First-principles data

Crystal & Symmetry & Case & Functional & Remark & Result & experiment \\
\hline
CuNiSe₂ & P3m1, no. 156 & - & PET-OMat-S (machine-learned potential) & - & isotropic shear modulus μ (Hill approximation) 6.36 GPa; E_VRH 18.55 GPa; elastic stiffness constant C11 76.59 GPa; elastic stiffness constant C12 65.78 GPa; elastic stiffness constant C13 69.66 GPa; elastic stiffness constant C33 106.9 GPa & - \\
CdZn₂S₃ & P6₃mc, no. 186 & - & PET-OMat-S (machine-learned potential) & - & isotropic shear modulus μ (Hill approximation) 26.11 GPa; E_VRH 68.53 GPa; elastic stiffness constant C11 93.61 GPa; elastic stiffness constant C12 44.66 GPa; elastic stiffness constant C13 37.54 GPa; elastic stiffness constant C33 123.2 GPa & - \\
InGaP2 & P3m1 & - & PET-OMat-S (machine-learned potential) & - & isotropic shear modulus μ (Hill approximation) 37.23 GPa; E_VRH 93.87 GPa; elastic stiffness constant C11 116.3 GPa; elastic stiffness constant C12 45.33 GPa; elastic stiffness constant C13 29.61 GPa; elastic stiffness constant C33 147.0 GPa & - \\
Al₄InN₅ & R3̄m, no. 166 & - & MACE-MPA-0 (machine-learned potential) & - & isotropic shear modulus μ (Hill approximation) 152.0 GPa; E_VRH 372.3 GPa; elastic stiffness constant C11 447.8 GPa; elastic stiffness constant C12 133.9 GPa; elastic stiffness constant C13 83.27 GPa; elastic stiffness constant C33 531.6 GPa & - \\
YScLa₂O₆ & P2₁/c, no. 14 & - & MACE-MPA-0 (machine-learned potential) & - & isotropic shear modulus μ (Hill approximation) 66.51 GPa; E_VRH 173.2 GPa; Poisson's ratio (Hill) 0.302; polycrystalline longitudinal elastic wave velocity vl 6.350 km s⁻¹; isotropic aggregate VS 3.383 km s⁻¹; θD from the mean sound velocity 461.4 K & - \\
Rb₂AuCuO₂ & C2/m, no. 12 & - & PBE+U+D4 & - & isotropic shear modulus μ (Hill approximation) 7.37 GPa; E_VRH 19.79 GPa; Poisson's ratio (Hill) 0.342; polycrystalline longitudinal elastic wave velocity vl 2.487 km s⁻¹; isotropic aggregate VS 1.218 km s⁻¹ & - \\
Hf2VN3 & P-3m1 & - & MACE-MPA-0 (machine-learned potential) & - & isotropic shear modulus μ (Hill approximation) 124.0 GPa; E_VRH 321.7 GPa; elastic stiffness constant C11 422.4 GPa; elastic stiffness constant C12 176.1 GPa; elastic stiffness constant C13 192.1 GPa; elastic stiffness constant C33 412.3 GPa & - \\
Cr₃NiBi₄ & P3̄m1, no. 164 & - & SevenNet-l3i5 (machine-learned potential) & - & isotropic shear modulus μ (Hill approximation) 18.89 GPa; E_VRH 51.28 GPa; elastic stiffness constant C11 75.43 GPa; elastic stiffness constant C12 48.89 GPa; elastic stiffness constant C13 51.69 GPa; elastic stiffness constant C33 84.40 GPa & - \\
ZrHf₄N₅ & R3̄m, no. 166 & - & MACE-MPA-0 (machine-learned potential) & - & isotropic shear modulus μ (Hill approximation) 128.5 GPa; E_VRH 332.9 GPa; elastic stiffness constant C11 438.7 GPa; elastic stiffness constant C12 181.2 GPa; elastic stiffness constant C13 199.7 GPa; elastic stiffness constant C33 404.8 GPa & - \\
HgZnSeTe & R3m, no. 160 & - & PBE & doubtful & isotropic shear modulus μ (Hill approximation) 15.69 GPa; E_VRH 42.02 GPa; elastic stiffness constant C11 64.90 GPa; elastic stiffness constant C12 36.32 GPa; elastic stiffness constant C13 26.52 GPa; elastic stiffness constant C33 84.28 GPa & - \\
Si & - & pressure: 8 GPa & GFN1-xTB (tight binding) & - & isotropic shear modulus μ (Hill approximation) 47.20 GPa; E_VRH 126.2 GPa; elastic stiffness constant C11 172.9 GPa; elastic stiffness constant C12 106.5 GPa; elastic stiffness constant C44 59.72 GPa & Si (Fd-3m) at ambient pressure: shear modulus = 66.2 GPa, Young's modulus = 160 GPa (300 K, nominal value), C11 = 165.7 GPa (single crystal, 298 K, adiabatic); Si (cubic, Fd-3m) at ambient pressure: C12 = 63.94 GPa (single crystal, 298 K), C44 = 79.6 GPa (single crystal, 298 K) \\
Zr₅C₂N₃ & I4/mmm, no. 139 & - & MACE-MPA-0 (machine-learned potential) & - & isotropic shear modulus μ (Hill approximation) 163.7 GPa; E_VRH 405.0 GPa; elastic stiffness constant C11 466.4 GPa; elastic stiffness constant C12 165.9 GPa; elastic stiffness constant C13 132.6 GPa; elastic stiffness constant C33 512.6 GPa & - \\
YGa2AlAs4 & Pm & - & MACE-MPA-0 (machine-learned potential) & - & isotropic shear modulus μ (Hill approximation) 8.13 GPa; E_VRH 23.27 GPa & - \\
TlGaSeTe & P3m1, no. 156 & - & PET-OMAD-S+D3(BJ) (machine-learned potential) & - & isotropic shear modulus μ (Hill approximation) 15.75 GPa; E_VRH 40.80 GPa; elastic stiffness constant C11 56.62 GPa; elastic stiffness constant C12 26.72 GPa; elastic stiffness constant C13 19.44 GPa; elastic stiffness constant C33 54.59 GPa & - \\
Pb₂HfTiO₆ & P4mm, no. 99 & - & SevenNet-l3i5 (machine-learned potential) & - & isotropic shear modulus μ (Hill approximation) 40.90 GPa; E_VRH 107.9 GPa; energy relative to the P4/mmm phase -36.10 meV/atom & - \\
Mg₂HgZn₃Te₆ & P3m1, no. 156 & - & PET-MAD-S 1.6 (machine-learned potential) & - & isotropic shear modulus μ (Hill approximation) 16.95 GPa; E_VRH 44.64 GPa; elastic stiffness constant C11 67.34 GPa; elastic stiffness constant C12 27.95 GPa; elastic stiffness constant C13 24.91 GPa; elastic stiffness constant C33 75.73 GPa & - \\
α-PbO₂ & - & - & PBEsol & - & isotropic shear modulus μ (Hill approximation) 41.31 GPa; E_VRH 110.1 GPa; Poisson's ratio (Hill) 0.333; polycrystalline longitudinal elastic wave velocity vl 4.136 km s⁻¹; isotropic aggregate VS 2.070 km s⁻¹; θD from the mean sound velocity 288.7 K & - \\
Ni6MoSi6 & P6/mmm & - & PET-OMat-S (machine-learned potential) & - & isotropic shear modulus μ (Hill approximation) 103.0 GPa; E_VRH 262.5 GPa; elastic stiffness constant C11 296.1 GPa; elastic stiffness constant C12 131.1 GPa; elastic stiffness constant C13 115.2 GPa; elastic stiffness constant C33 450.7 GPa & - \\
Ti₄NbN₅ & I4/mmm, no. 139 & - & MACE-MPA-0 (machine-learned potential) & - & isotropic shear modulus μ (Hill approximation) 146.3 GPa; E_VRH 368.9 GPa; elastic stiffness constant C11 451.9 GPa; elastic stiffness constant C12 229.5 GPa; elastic stiffness constant C13 105.1 GPa; elastic stiffness constant C33 525.7 GPa & - \\
Ta₂CrN₃ & P6̄, no. 174 & - & PET-OMat-S (machine-learned potential) & - & isotropic shear modulus μ (Hill approximation) 116.9 GPa; E_VRH 307.2 GPa; elastic stiffness constant C11 391.6 GPa; elastic stiffness constant C12 217.6 GPa; elastic stiffness constant C13 172.3 GPa; elastic stiffness constant C33 591.4 GPa & - \\
ThPb₂ & P4/nmm, no. 129 & - & PET-OMat-S (machine-learned potential) & - & isotropic shear modulus μ (Hill approximation) 17.19 GPa; E_VRH 46.95 GPa; elastic stiffness constant C11 89.03 GPa; elastic stiffness constant C12 70.38 GPa; elastic stiffness constant C13 22.71 GPa; elastic stiffness constant C33 115.7 GPa & - \\
Ag₂CdSiSe₄ & I4̄, no. 82 & - & MACE-MPA-0 (machine-learned potential) & - & isotropic shear modulus μ (Hill approximation) 12.02 GPa; E_VRH 33.08 GPa; elastic stiffness constant C11 58.91 GPa; elastic stiffness constant C12 39.57 GPa; elastic stiffness constant C13 38.32 GPa; elastic stiffness constant C33 51.29 GPa & - \\
Ba₂PbSnO₆ & P4/mmm, no. 123 & - & MACE-MPA-0 (machine-learned potential) & - & isotropic shear modulus μ (Hill approximation) 65.27 GPa; E_VRH 164.3 GPa; elastic stiffness constant C11 214.5 GPa; elastic stiffness constant C12 66.39 GPa; elastic stiffness constant C13 61.43 GPa; elastic stiffness constant C33 212.1 GPa & - \\
In₆P₅As & C222, no. 21 & - & PBE & - & isotropic shear modulus μ (Hill approximation) 30.18 GPa; E_VRH 77.07 GPa; Poisson's ratio (Hill) 0.277; hardness (Vickers, empirical estimate) 4.557 GPa; polycrystalline longitudinal elastic wave velocity vl 4.553 km s⁻¹ & - \\
GaBAs₂ & P4̄m2, no. 115 & constrained to the GaBP₂ lattice & PET-OMAD-S (machine-learned potential) & - & isotropic shear modulus μ (Hill approximation) 53.35 GPa; E_VRH 144.8 GPa; elastic stiffness constant C11 255.5 GPa; elastic stiffness constant C12 100.6 GPa; elastic stiffness constant C13 141.0 GPa; elastic stiffness constant C33 251.4 GPa & - \\
RbNbO₃ & Pm3̄m, no. 221 & constrained to the KNbO₃ lattice & MACE-MPA-0 (machine-learned potential) & - & isotropic shear modulus μ (Hill approximation) 114.9 GPa; E_VRH 286.1 GPa; elastic stiffness constant C11 375.4 GPa; elastic stiffness constant C12 92.95 GPa; elastic stiffness constant C44 100.0 GPa; Poisson's ratio (Hill) 0.245 & - \\
SrNi₅ & P6/mmm, no. 191 & - & PET-OMat-S (machine-learned potential) & - & isotropic shear modulus μ (Hill approximation) 55.41 GPa; E_VRH 143.0 GPa; elastic stiffness constant C11 167.2 GPa; elastic stiffness constant C12 76.88 GPa; elastic stiffness constant C13 80.79 GPa; elastic stiffness constant C33 224.9 GPa & - \\
InSb & - & - & LDA & - & isotropic shear modulus μ (Hill approximation) 22.12 GPa; E_VRH 57.17 GPa; elastic stiffness constant C11 65.94 GPa; elastic stiffness constant C12 35.87 GPa; elastic stiffness constant C44 28.65 GPa; Poisson's ratio (Hill) 0.292 & shear modulus = 22.1 GPa (isotropic average of measured elastic constants), Young's modulus = 61.9 GPa (zincblende, isotropic polycrystal average), C11 = 66.7 GPa (300 K), C12 = 36.45 GPa (300 K, ultrasound), C44 = 30.2 GPa (ZnS type, single crystal, adiabatic), Poisson's ratio = 0.27 (sphalerite) \\
ZnSe & - & - & PET-OMAD-S+D3(BJ) (machine-learned potential) & - & isotropic shear modulus μ (Hill approximation) 28.10 GPa; E_VRH 74.00 GPa; elastic stiffness constant C11 89.77 GPa; elastic stiffness constant C12 56.18 GPa; elastic stiffness constant C44 39.66 GPa & shear modulus = 28.5 GPa (polycrystal), Young's modulus = 70.97 GPa, C11 = 87.2 GPa (zinc blende), C12 = 48.8 GPa (cubic, 293 K), C44 = 44.1 GPa (298 K) \\
InAl₂As₃ & P3m1, no. 156 & - & PET-MAD-S 1.6 (machine-learned potential) & - & isotropic shear modulus μ (Hill approximation) 33.74 GPa; E_VRH 86.01 GPa; elastic stiffness constant C11 114.4 GPa; elastic stiffness constant C12 41.13 GPa; elastic stiffness constant C13 33.75 GPa; elastic stiffness constant C33 126.2 GPa & - \\
MgZnSe₂ & R3m, no. 160 & - & MACE-MPA-0+D3(BJ) (machine-learned potential) & - & isotropic shear modulus μ (Hill approximation) 20.51 GPa; E_VRH 54.87 GPa; elastic stiffness constant C11 91.09 GPa; elastic stiffness constant C12 42.37 GPa; elastic stiffness constant C13 35.56 GPa; elastic stiffness constant C33 98.63 GPa & - \\
MgGeN2 & P3m1 & - & SevenNet-l3i5 (machine-learned potential) & - & isotropic shear modulus μ (Hill approximation) 64.61 GPa; E_VRH 167.4 GPa; elastic stiffness constant C11 239.0 GPa; elastic stiffness constant C12 110.5 GPa; elastic stiffness constant C13 70.53 GPa; elastic stiffness constant C33 248.9 GPa & - \\